| compound | symmetry | theory | result | experiment |
|---|---|---|---|---|
| TiSeTe | P3m1 | r²SCAN+rVV10 | density of states within about 0.2 eV of the Fermi energy 0.359 states/eV per atom; mean magnitude of the group velocity on the Fermi surface 3.267 10⁵ m/s | - |
| L21 MnRu$_2$Sb | - | r²SCAN-L | density of states within about 0.2 eV of the Fermi energy 0.675 states/eV per atom; mean magnitude of the group velocity on the Fermi surface 2.838 10⁵ m/s; spin polarization around the Fermi energy 92.08 %; maximum local spin moment 3.619 μB | ordered moment 4.4 μB (for Mn, neutron diffraction) |